formula & symmetry & system & expt. & theory & remark & highest optical phonon frequency at Γ [cm^-1] \\
\hline
Cd$_{2}$MgTe$_{3}$ & P3m1 & - & - & PBEsol & without LO-TO splitting & 270 \\
MnV4W & F-43m & - & - & MACE-MPA-0 (machine-learned potential) & without LO-TO splitting & 216 \\
α-Al$_{4}$SiC$_{4}$ & - & +1.5% uniaxial strain parallel to [11-20] & - & r²SCAN+D3(BJ)-ATM & without LO-TO splitting & 923 \\
scandium sesquisulfide & R-3 & - & - & PBEsol & without LO-TO splitting & 349 \\
TaPd & P4/nmm & +1.6% uniaxial strain along [100] & - & HSE06 & without LO-TO splitting & 202 \\
Cu$_{2}$Ir & Immm & - & - & PBEsol & without LO-TO splitting & 217 \\
ZnCaK$_{2}$STe$_{2}$ & Cm & - & - & r2SCAN & without LO-TO splitting & 348 \\
Mo3In & Pm-3n & - & - & WC & without LO-TO splitting & 240 \\
PbSrN$_{2}$ & I-42d & - & - & PET-OMat-S+D3(BJ) (machine-learned potential) & without LO-TO splitting & 522 \\
HfRb$_{2}$Br$_{4}$I$_{2}$ & C2/m & -1.2% uniaxial strain parallel to [010] & - & PBEsol & without LO-TO splitting & 198 \\
MgTiZnGa & Pmmm & - & - & PET-MAD-S 1.6 (machine-learned potential) & without LO-TO splitting & 319 \\
Cd$_{2}$ZnSe$_{3}$ & P3m1 & -3% uniaxial strain parallel to [0001] & - & r2SCAN & without LO-TO splitting & 236 \\
AlMoB$_{4}$ & P6/mmm & - & - & PET-OMat-S (machine-learned potential) & without LO-TO splitting & 940 \\
Al$_{7}$CdLa$_{2}$ & P4mm & - & - & PET-OMAD-S (machine-learned potential) & without LO-TO splitting & 382 \\
Hg$_{2}$CdTe$_{3}$ & P3m1 & - & - & r2SCAN & without LO-TO splitting & 144 \\
Ni$_{3}$Al$_{2}$Bi & P$\bar{6}$m2, #187 & - & - & r2SCAN & without LO-TO splitting & 311 \\
Fe3Ga & Immm & +2% uniaxial strain along [010], other dimensions held & - & PBEsol & without LO-TO splitting & 298 \\
Al$_{2}$CuPtAg$_{2}$ & C2 & - & - & PBEsol & without LO-TO splitting & 416 \\
ordered BeZnS$_{0.5}$Te$_{1.5}$ & Pm & - & - & r2SCAN & without LO-TO splitting & 511 \\
HgPb$_{6}$STe$_{6}$ & R3m & - & - & HSE06 & without LO-TO splitting & 188 \\
β-mercuric sulfide & F-43m & - & HgS (F-43m): highest zone-centre phonon 177 cm⁻¹ (film, optical spectra) & Stillinger-Weber (force field) & without LO-TO splitting & 349 \\
ordered HfS$_{1.5}$Se$_{0.5}$ & Pm & - & - & rVV10 & without LO-TO splitting & 311 \\
InCu$_{4}$Co & F-43m & - & - & PET-OMat-S (machine-learned potential) & not the ground state; without LO-TO splitting & 351 \\
HfSeTe & P3m1 & +1% biaxial strain parallel to (0001) & - & r²SCAN+D3(BJ) & without LO-TO splitting & 200 \\
K2GaH5 & P4/mmm & - & - & LDA & without LO-TO splitting & 1483 \\
LiYTe2 & I41/amd & - & - & MACE-MPA-0+D3(BJ) (machine-learned potential) & without LO-TO splitting & 167 \\
ordered Mg$_{0.2}$Hg$_{0.8}$O & I4/m & - & - & SevenNet-l3i5 (machine-learned potential) & without LO-TO splitting & 424 \\
MoCo & P4/mmm & - & - & BEEF-vdW & without LO-TO splitting & 231 \\
Sn2Si3 & R-3m & - & - & r2SCAN & without LO-TO splitting & 478 \\
Al$_{4}$Ga$_{4}$NAs$_{7}$ & R3m & - & - & PET-OMat-S (machine-learned potential) & without LO-TO splitting & 676 \\
Al4NPAs2 & P-42m & -2% biaxial strain in the (001) plane & - & GFN1-xTB (tight binding) & without LO-TO splitting & 418 \\
ScAlPAs & Cm & - & - & PET-OMat-S (machine-learned potential) & without LO-TO splitting & 380 \\